Computed values

Task: estimate the LDA result for trigonal YSc₂N₃ (yttrium scandium nitride) (space group P-3m1, no. 164) (remark: doubtful).
Answer: G_VRH 155.0 GPa, Young's modulus (Voigt–Reuss–Hill average) 372.6 GPa, c11 407.8 GPa, c12 106.5 GPa, c13 107.0 GPa and c33 419.2 GPa

When CdS (P63mc) is measured, the Young's modulus is 45 GPa. When CdS (hexagonal, P63mc) is measured, the shear modulus is 15 GPa (293 K, polycrystal average from single-crystal data).
Q: What does r²SCAN give for rocksalt CdS (space group Fm-3m, no. 225)?
A: The G_VRH is 38.62 GPa, the Young's modulus (Voigt–Reuss–Hill average) is 100.2 GPa, the c11 is 137.7 GPa, the c12 is 55.15 GPa and the c44 is 36.94 GPa.

Q: What does WC give for tetragonal BaCa₂PbS (barium calcium lead sulfide) (space group P4/mmm, no. 123)?
A: The G_VRH is 22.76 GPa, the Young's modulus (Voigt–Reuss–Hill average) is 56.63 GPa, the c11 is 85.82 GPa, the c12 is 18.41 GPa, the c13 is 7.51 GPa and the c33 is 93.28 GPa.

Task: estimate the PET-OMAD-S (machine-learned potential) result for tetragonal AgZn₂InSe₄ (silver zinc indium selenide) (space group I-42m, no. 121).
Answer: G_VRH 21.29 GPa, Young's modulus (Voigt–Reuss–Hill average) 56.87 GPa, c11 74.29 GPa, c12 48.73 GPa, c13 48.96 GPa and c33 76.46 GPa

Task: estimate the PET-MAD-S 1.6 (machine-learned potential) result for BaMgF2Cl2 (space group Cm).
Answer: G_VRH 14.10 GPa, Young's modulus (Voigt–Reuss–Hill average) 38.05 GPa, ν_H 0.349, v_L (polycrystal) 4.150 km s⁻¹, transverse elastic wave velocity in the polycrystal 1.998 km s⁻¹ and Debye temperature derived from elastic moduli 241.7 K

When SnO2 (P42/mnm) is measured, the shear modulus is 101.8 GPa (rutile), the Young's modulus is 236 GPa (298 K), the C11 is 262 GPa (single crystal, ultrasonic pulse superposition), the C12 is 177.2 GPa (single crystal), the C13 is 155.5 GPa (cassiterite (rutile structure), 298 K) and the C33 is 449.6 GPa (cassiterite (rutile structure), 298 K).
Q: What does MACE-MPA-0 (machine-learned potential) give for tetragonal rutile SnO₂?
A: The G_VRH is 84.54 GPa, the Young's modulus (Voigt–Reuss–Hill average) is 218.2 GPa, the c11 is 218.8 GPa, the c12 is 139.3 GPa, the c13 is 130.0 GPa and the c33 is 355.1 GPa.

Task: estimate the GGA-PBE result for tetragonal KLaSn₂O₆ (potassium lanthanum tin oxide) (space group P4/mmm, no. 123).
Answer: G_VRH 82.54 GPa, Young's modulus (Voigt–Reuss–Hill average) 207.4 GPa, c11 263.1 GPa, c12 71.46 GPa and c13 84.04 GPa

When AlSb (F-43m) is measured, the shear modulus is 33 GPa (polycrystal, 298 K) and the Young's modulus is 79.4 GPa (zincblende, isotropic polycrystal average).
Q: What does GGA-PBEsol give for AlSb (space group F-43m)?
A: The G_VRH is 28.74 GPa, the Young's modulus (Voigt–Reuss–Hill average) is 73.19 GPa and the relative energy vs. the wurtzite polymorph is -5.50 meV atom⁻¹.

Q: What does SevenNet-l3i5 (machine-learned potential) give for SnCO4 (space group Cc)?
A: The G_VRH is 17.35 GPa, the Young's modulus (Voigt–Reuss–Hill average) is 45.56 GPa, the ν_H is 0.313, the v_L (polycrystal) is 3.887 km s⁻¹, the transverse elastic wave velocity in the polycrystal is 2.028 km s⁻¹ and the Debye temperature derived from elastic moduli is 289.0 K.

Q: What does PW91 give for rhombohedral ordered Sc₀.₅In₀.₅N (space group R-3m, no. 166)?
A: The G_VRH is 103.8 GPa, the Young's modulus (Voigt–Reuss–Hill average) is 260.6 GPa, the c11 is 356.9 GPa, the c12 is 101.1 GPa and the c13 is 87.43 GPa.

Task: estimate the PET-OMat-S (machine-learned potential) result for monoclinic MnCo₃ intermetallic (space group C2/m, no. 12).
Answer: G_VRH 105.5 GPa, Young's modulus (Voigt–Reuss–Hill average) 249.9 GPa, ν_H 0.184, v_L (polycrystal) 5.562 km s⁻¹, transverse elastic wave velocity in the polycrystal 3.460 km s⁻¹ and Debye temperature derived from elastic moduli 511.8 K

Q: What does SevenNet-0 (machine-learned potential) give for CuAu-ordered In₀.₅Ga₀.₅Sb?
A: The G_VRH is 13.03 GPa, the Young's modulus (Voigt–Reuss–Hill average) is 34.98 GPa, the c11 is 52.39 GPa, the c12 is 25.42 GPa, the c13 is 30.78 GPa and the c33 is 53.32 GPa.

Task: estimate the PET-OMat-S+D3(BJ) (machine-learned potential) result for LiAl5S8 (space group F-43m).
Answer: G_VRH 43.70 GPa, Young's modulus (Voigt–Reuss–Hill average) 111.7 GPa, c11 114.7 GPa, c12 68.77 GPa, c44 67.16 GPa and ν_H 0.279

Task: estimate the EAM (force field) result for monoclinic ordered W₀.₂₅Mo₀.₇₅ (space group P2/m, no. 10).
Answer: G_VRH 132.6 GPa and Young's modulus (Voigt–Reuss–Hill average) 344.9 GPa

Q: What does MACE-MPA-0 (machine-learned potential) give for ScAl2GaO6 (space group R3)?
A: The G_VRH is 98.55 GPa, the Young's modulus (Voigt–Reuss–Hill average) is 254.0 GPa, the c11 is 364.7 GPa, the c12 is 156.6 GPa, the c13 is 112.6 GPa and the c33 is 319.9 GPa.

Task: estimate the GGA-PBEsol result for trigonal AgCrS₂ (silver chromium sulfide) (space group P-3m1, no. 164).
Answer: G_VRH 16.63 GPa, Young's modulus (Voigt–Reuss–Hill average) 47.24 GPa, c11 145.7 GPa, c12 71.04 GPa, c13 79.58 GPa and c33 137.0 GPa

Task: estimate the GGA-PBE result for tetragonal Li₂PbAl intermetallic (space group P4/mmm, no. 123).
Answer: G_VRH 16.85 GPa, Young's modulus (Voigt–Reuss–Hill average) 43.30 GPa, c11 63.25 GPa, c12 3.21 GPa, c13 29.78 GPa and c33 57.16 GPa

Task: estimate the PET-OMat-S (machine-learned potential) result for monoclinic CoTiNi₂Ge₄ (cobalt titanium nickel germanide) (space group Pm, no. 6).
Answer: G_VRH 30.77 GPa and Young's modulus (Voigt–Reuss–Hill average) 84.85 GPa

Task: estimate the MACE-MPA-0 (machine-learned potential) result for YTiZr2 (space group P3m1).
Answer: G_VRH 26.67 GPa, Young's modulus (Voigt–Reuss–Hill average) 70.82 GPa, c11 104.8 GPa, c12 60.53 GPa, c13 42.52 GPa and c33 116.3 GPa

Task: estimate the PET-OMat-S (machine-learned potential) result for rhombohedral ZrTa₂Nb₂N₅ (zirconium tantalum niobium nitride) (space group R-3m, no. 166).
Answer: G_VRH 78.17 GPa, Young's modulus (Voigt–Reuss–Hill average) 214.7 GPa, c11 393.3 GPa, c12 216.4 GPa, c13 252.8 GPa and c33 316.9 GPa

Task: estimate the PET-OMat-S (machine-learned potential) result for cubic PbGe (lead germanide) (space group F-43m, no. 216) (fixed SnGe cell).
Answer: G_VRH 20.91 GPa, Young's modulus (Voigt–Reuss–Hill average) 56.31 GPa, c11 77.68 GPa, c12 52.88 GPa and c44 29.68 GPa

Task: estimate the EAM (force field) result for tetragonal Fe₂PtPd₉ intermetallic (space group P4/mmm, no. 123).
Answer: G_VRH 59.64 GPa, Young's modulus (Voigt–Reuss–Hill average) 162.7 GPa, c11 248.8 GPa, c12 176.9 GPa, c13 176.4 GPa and c33 242.0 GPa

Q: What does MACE-MPA-0 (machine-learned potential) give for hexagonal Ti₃Co₃Ge₂Si (space group P-6, no. 174)?
A: The G_VRH is 71.90 GPa, the Young's modulus (Voigt–Reuss–Hill average) is 190.4 GPa, the c11 is 252.2 GPa, the c12 is 123.6 GPa, the c13 is 157.2 GPa and the c33 is 249.7 GPa.

In the lab, Ge (Fd-3m) shows a shear modulus of 54.5 GPa (isotropic aggregate from single-crystal data), a Young's modulus of 141 GPa (single crystal), a C11 of 129 GPa (cubic, single crystal, 298 K), a C12 of 48.3 GPa (single crystal, 298 K) and a C44 of 67.1 GPa (diamond structure).
Task: estimate the rSCAN result for diamond-cubic Ge.
Answer: G_VRH 54.54 GPa, Young's modulus (Voigt–Reuss–Hill average) 130.6 GPa, c11 125.9 GPa, c12 44.74 GPa and c44 66.49 GPa

Task: estimate the PET-MAD-S 1.6 (machine-learned potential) result for orthorhombic Zr₃Nb₃Ga₂ intermetallic (space group Pmm2, no. 25).
Answer: G_VRH 48.82 GPa and Young's modulus (Voigt–Reuss–Hill average) 127.0 GPa

Task: estimate the rev-vdW-DF2 result for cubic HfTe₂ (hafnium telluride) (space group Pa-3, no. 205).
Answer: G_VRH 27.15 GPa, Young's modulus (Voigt–Reuss–Hill average) 72.08 GPa, total energy relative to the octahedrally coordinated 1T polytype 289.1 meV atom⁻¹, ν_H 0.327, v_L (polycrystal) 3.602 km s⁻¹ and transverse elastic wave velocity in the polycrystal 1.825 km s⁻¹

Task: estimate the PET-MAD-S 1.6 (machine-learned potential) result for WMoS6 (space group P4mm) (remark: doubtful: it relaxed to a cell whose proportions differ from the given one's by over 8%).
Answer: G_VRH 23.73 GPa, Young's modulus (Voigt–Reuss–Hill average) 60.40 GPa, c11 136.0 GPa, c12 93.79 GPa, c13 11.65 GPa and c33 32.16 GPa

Q: What does PBEsol+D3(BJ) give for cubic ordered ZnSe₀.₂₅S₀.₇₅ (space group P-43m, no. 215)?
A: The G_VRH is 32.87 GPa, the Young's modulus (Voigt–Reuss–Hill average) is 86.84 GPa, the c11 is 107.2 GPa, the c12 is 67.74 GPa and the c44 is 46.27 GPa.

Q: What does GGA-PBEsol give for rhombohedral SrZnSn₂O₆ (strontium zinc tin oxide) (space group R3, no. 146)?
A: The G_VRH is 44.16 GPa, the Young's modulus (Voigt–Reuss–Hill average) is 118.2 GPa, the c11 is 247.4 GPa, the c12 is 124.5 GPa and the c13 is 68.06 GPa.

Q: What does PET-OMAD-S (machine-learned potential) give for HgBeS2 (space group P4/mmm)?
A: The G_VRH is 37.73 GPa, the Young's modulus (Voigt–Reuss–Hill average) is 99.61 GPa, the c11 is 144.1 GPa, the c12 is 64.75 GPa, the c13 is 66.09 GPa and the c33 is 148.9 GPa.

Q: What does SevenNet-0 (machine-learned potential) give for rhombohedral MnSiO₃ (space group R-3, no. 148)?
A: The G_VRH is 68.13 GPa, the Young's modulus (Voigt–Reuss–Hill average) is 181.4 GPa, the c11 is 363.9 GPa, the c12 is 163.4 GPa, the c13 is 90.33 GPa and the c33 is 251.1 GPa.

Task: estimate the SevenNet-0 (machine-learned potential) result for monoclinic Pd₂NiPtGe₄ (palladium nickel platinum germanide) (space group Pm, no. 6).
Answer: G_VRH 19.86 GPa, Young's modulus (Voigt–Reuss–Hill average) 56.57 GPa, ν_H 0.424, v_L (polycrystal) 3.895 km s⁻¹, transverse elastic wave velocity in the polycrystal 1.416 km s⁻¹ and Debye temperature derived from elastic moduli 190.5 K